DFT results

ilmenite-type MnNiO$_3$ ((0001) in-plane biaxial strain of -3%) was studied in MGGAC, where its magnetic moment equals 0.2 μB/atom. Measurements on unstrained MnNiO3 (R-3) find a saturation moment per atom of 0.088 μB (298 K, room temperature, not ground state).
SrCaMn4Ge4 (Cmmm) was studied in HSE06, where its magnetic moment equals 1.7 μB/atom.
Within HSE06, orthorhombic MnNi$_5$ (Cmmm) is found to have a magnetic moment of 1.3 μB/atom.
monoclinic RuAlO$_4$ (P2$_1$/c) was studied in HSE12s, where its magnetic moment equals 0.2 μB/atom.
Within PBEsol+SOC, K2RuBr6 (Fm-3m) is found to have a magnetic moment of 0.2 μB/atom.
VMo2S3Se3 (P3m1) was studied in TASK (remark: doubtful), where its magnetic moment equals 0.1 μB/atom.
orthorhombic WTi$_3$N$_4$ (Pmm2) was studied in r²SCAN, where its magnetic moment equals 0.2 μB/atom.
Within LDA, quaternary Heusler MnCoNiSn is found to have a magnetic moment of 1.1 μB/atom. Experimentally, it has a saturation moment per atom of 1.2 μB (5 K, magnetisation isotherm to 50 kOe).